First-principles data

| Compound | Space group | expt. | Theory | Remark | Result |
|---|---|---|---|---|---|
| avogadrite (KBF4) | Pnma | volume = 13.97 Å³/atom (diffraction) | PET-MAD-S 1.6 (machine-learned potential) | - | mean atomic volume 13.4 A^3/atom |
| rhombohedral TaTi2NaO6 | R-3 | - | RPA@r²SCAN | doubtful: it includes the strain energy of another functional's geometry | formation enthalpy -2.79 eV/atom |